Computed values

tetragonal hafnium dioxide; DFT-LDA; volume per atom 10.6 Å³/atom; vs experimental value: HfO2 (P21/c): volume 11.53 Å³/atom (diffraction)
CsCl-type LaZn (Pm-3m); CHGNet 0.3.0 (machine-learned potential); volume per atom 26.5 Å³/atom; vs experimental value: volume 26.37 Å³/atom (diffraction)